Calculated properties

We ran DFT-PBE on Li2PtGa [F-43m] and found that its average volume per atom is 14.0 Å3/atom. Experiment gives Li2PtGa (F-43m) a volume of 13.97 Å³/atom (diffraction).

When CuKTe [P6$_{3}$/mmc] is calculated with r2SCAN+rVV10, the average volume per atom is 27.9 Å3/atom. As measured, CuKTe (P63/mmc) has a volume of 28.57 Å³/atom (diffraction).

When rock-salt zirconium carbide is calculated with r2SCAN+rVV10, the average volume per atom is 13.0 Å3/atom. Measurements on ZrC (Fm-3m) find a volume of 12.98 Å³/atom (298 K, diffraction).

When AlGaCu$_{2}$O$_{4}$ [C2/m] is calculated with hybrid DFT (HSE06), the average volume per atom is 10.5 Å3/atom.

We ran r2SCAN+rVV10 on ScCs$_{3}$ICl$_{5}$ [C2/c] and found that its average volume per atom is 34.9 Å3/atom.

When Tc$_{2}$ZrSb [Fm-3m] is calculated with DFT (r2SCAN), the average volume per atom is 17.0 Å3/atom.

When AgBiCl6 [C2] is calculated with vdW-DF3-opt2, the average volume per atom is 29.1 Å3/atom.

We ran r2SCAN+rVV10 on HgRu$_{2}$Ba$_{2}$As$_{2}$ [Amm2] and found that its average volume per atom is 26.0 Å3/atom.

When Ti$_{5}$CN$_{7}$ [P4/mmm] is calculated with DFT (r2SCAN), the average volume per atom is 10.2 Å3/atom.

We ran r2SCAN+rVV10 on NiLaSbO$_{6}$ [P312] and found that its average volume per atom is 12.8 Å3/atom.

We ran r2SCAN+rVV10 on InK$_{4}$Cl$_{5}$ [I4/m] and found that its average volume per atom is 30.6 Å3/atom.

When CsRb3Nb4Cl24 [P2] is calculated with DFT (r2SCAN), the average volume per atom is 28.7 Å3/atom.

We ran r2SCAN+rVV10 on AcSBr [F-43m] and found that its average volume per atom is 31.1 Å3/atom.

When LaThN2 [R-3m] is calculated with DFT-PBE, the average volume per atom is 18.0 Å3/atom.

We ran DFT (r2SCAN) on NiBaAs [Pnma] and found that its average volume per atom is 24.5 Å3/atom.

When CrVO4-type iron vanadate is calculated with r2SCAN+U, the average volume per atom is 11.9 Å3/atom. When it is measured, the volume is 11.86 Å³/atom (diffraction).

When HfNI [Pmmn] is calculated with rev-vdW-DF2, the average volume per atom is 23.9 Å3/atom.

We ran DFT (r2SCAN) on Nd4Ni2PbSb3 [Pmm2] and found that its average volume per atom is 27.1 Å3/atom.

When NbScMg$_{2}$O$_{6}$ [R3] is calculated with DFT (r2SCAN), the average volume per atom is 10.9 Å3/atom.

We ran DFT (r2SCAN) on Cu$_{2}$Ni$_{4}$Mg$_{2}$B [I4/mmm] and found that its average volume per atom is 11.6 Å3/atom.

When EuSF [P4/nmm] is calculated with DFT (r2SCAN), the average volume per atom is 17.7 Å3/atom.

When CdTl$_{2}$O$_{2}$Cl$_{4}$ [Cm] is calculated with r2SCAN+rVV10, the average volume per atom is 21.6 Å3/atom.

We ran DFT (r2SCAN) on RuB$_{2}$S$_{3}$ [P6$_{3}$22] and found that its average volume per atom is 13.4 Å3/atom.

When Al$_{2}$Mg$_{6}$O$_{9}$ [P-31m] is calculated with DFT (r2SCAN), the average volume per atom is 9.2 Å3/atom.

When B$_{4}$O$_{5}$S [P1] is calculated with r2SCAN+rVV10, the average volume per atom is 12.7 Å3/atom.

We ran DFT-PBE on Th$_{3}$BaCN$_{3}$ [Pm-3m] and found that its average volume per atom is 19.0 Å3/atom.

We ran DFT (r2SCAN) on GaLi$_{3}$GeO$_{5}$ [C2/m] and found that its average volume per atom is 8.6 Å3/atom.

We ran DFT (r2SCAN) on PbFe$_{2}$As$_{2}$ [Pm] and found that its average volume per atom is 20.1 Å3/atom.

When TlBiP$_{2}$O$_{8}$ [C2/m] is calculated with r2SCAN+rVV10, the average volume per atom is 13.4 Å3/atom.

When PbRh$_{2}$La$_{2}$ [Cmmm] is calculated with DFT (r2SCAN), the average volume per atom is 24.7 Å3/atom.

We ran DFT (r2SCAN) on Co$_{4}$Nb$_{3}$As$_{4}$ [Cmm2] and found that its average volume per atom is 16.1 Å3/atom.

When NeArAs4O6 [P6/mmm] is calculated with vdW-DF3-opt2, the average volume per atom is 19.6 Å3/atom.